Calculated properties

With DFT (PBEsol), we obtain for Cu2Al2S3O (Pm) a volume of 14.9 Å³ per atom.
With DFT (r2SCAN), we obtain for V2Rh3Ir3 (P-6m2) a resistivity from phonons at 300 K (in the basal plane) of 13.75 μΩ cm, a resistivity from phonons at 300 K (along c) of 9.923 μΩ cm, an electron-phonon coupling constant λ of 0.274 and an electrons' mean free path at 300 K of 10.96 nm.
Calculations on hcp Ba (started as Cmcm) with DFT-LDA yield a volume of 53.5 Å³ per atom. Experiment gives Ba (Im-3m) a volume of 63.44 Å³/atom (300 K, diffraction).
With r2SCAN+SOC, we obtain for HfScAg8 (P4/m) a density of states within about 0.2 eV of the Fermi level of 0.230 states/eV per atom.
With vdW-DF3-opt2, we obtain for RbTaSI4 (C2) a calculated band gap of 1.21 eV.
Calculations on In4C3 (R-3m) with r2SCAN+D3(BJ)-ATM yield an energy of formation of 0.84 eV per atom.
Calculations on La3GeTe2 (P-3m1) with rMS-RPBEl yield an energy of formation of -1.43 eV per atom.
With PET-OMat-S (machine-learned potential), we obtain for LaPd4Al3 (R-3m) an energy of formation of -0.87 eV per atom.